DFT results

HSE06 run on Rb2PaI6 in Fm-3m finished: computed least direct gap = 3.21 eV
HSE06 run on Sb2SeS2 in No. 12 finished: computed least direct gap = 1.46 eV, computed band gap with spin-orbit coupling = 1.37 eV, computed least direct gap with spin-orbit coupling = 1.40 eV; vs lab value: Sb2SeS2 (alloy, Pnma): band gap = 1.42 eV (film, optical transmission)